- RuCo2NiSi4 (R-3m): MACE-MPA-0 (machine-learned potential) average volume per atom 11.3 Å3/atom
- Fe₂Co₃Pt (Cmmm, orthorhombic), biaxially strained by +0.8% in the (100) plane: EAM (force field) average volume per atom 11.5 Å3/atom
- high quartz (SiO₂), under uniaxial strain of +1% in the [0001] direction: PET-MAD-S 1.6 (machine-learned potential) average volume per atom 13.7 Å3/atom [expt.: unstrained SiO2 (P6222): volume 13.23 Å³/atom (diffraction)]
- Sr₂ZrTiO₆ (I4/m, tetragonal), biaxially strained by -1.5% in the (110) plane: rigid-ion Morse (force field) average volume per atom 12.9 Å3/atom
- Ge₄C (C2/m, monoclinic): GFN1-xTB (tight binding) average volume per atom 19.3 Å3/atom
- SnSi₂ (I4̄m2, tetragonal), biaxially strained by +0.8% in the (110) plane: GFN1-xTB (tight binding) average volume per atom 25.3 Å3/atom
- Ga₂AlP₃ (I4̄m2, tetragonal): PET-OMat-S+D3(BJ) (machine-learned potential) average volume per atom 20.2 Å3/atom
- HfTiO4 (P4/nbm): SevenNet-0 (machine-learned potential) average volume per atom 10.5 Å3/atom
- WSTe (P-3m1): PBE+D3(BJ) average volume per atom 20.7 Å3/atom
- wurtzite InN (P6₃mc, hexagonal), under 3 GPa pressure: DFT (PBE) average volume per atom 15.7 Å3/atom [expt.: InN (P63mc) at ambient pressure: volume 15.39 Å³/atom (diffraction)]
- Ru3Co (P-6m2): DFT (r2SCAN) (remark: doubtful) average volume per atom 12.9 Å3/atom
- MnZnTiO₄ (Imma, orthorhombic): rigid-ion Morse (force field) average volume per atom 11.3 Å3/atom
- W₂NbCrN₄ (P3m1, trigonal), biaxially strained by -2% in the (0001) plane: CHGNet 0.3.0 (machine-learned potential) average volume per atom 9.9 Å3/atom
- RuNi3Si8 (Cmmm): GFN1-xTB (tight binding) average volume per atom 15.2 Å3/atom
- HfO2 (P42/nmc): WC average volume per atom 10.9 Å3/atom [expt.: HfO2 (P21/c): volume 11.53 Å³/atom (diffraction)]
- CoAg₃ (Pmm2, orthorhombic), under uniaxial strain of +3% in the [100] direction: EAM (force field) average volume per atom 15.9 Å3/atom
- SrTiO₃ (Amm2, orthorhombic), biaxially strained by +1% in the (010) plane: DFT (PBEsol) average volume per atom 12.0 Å3/atom [expt.: unstrained SrTiO3 (Pm-3m): volume 11.85 Å³/atom (diffraction)]
- TaNbO2S2 (Cm), +2.4% biaxial strain in the (100) plane: PBE+D3(BJ) average volume per atom 16.4 Å3/atom
- Nb2TiVO8 (Cm): DFT (LDA) average volume per atom 12.3 Å3/atom
- CsWN2F (P4/mmm): PET-MAD-S 1.6 (machine-learned potential) average volume per atom 14.4 Å3/atom
- ordered CdS₀.₅Se₀.₅ (P6₃mc, hexagonal): DFT (PBE) average volume per atom 27.9 Å3/atom
- Si₉C (Imm2, orthorhombic): SevenNet-l3i5 (machine-learned potential) average volume per atom 18.3 Å3/atom
- SnSi₅C₆ (P31m, trigonal): DFT (r2SCAN) average volume per atom 11.1 Å3/atom
- Sb₄SSe₂Te₃ (Cm, monoclinic), biaxially strained by +1% in the (001) plane: PBE+D3(BJ) average volume per atom 28.7 Å3/atom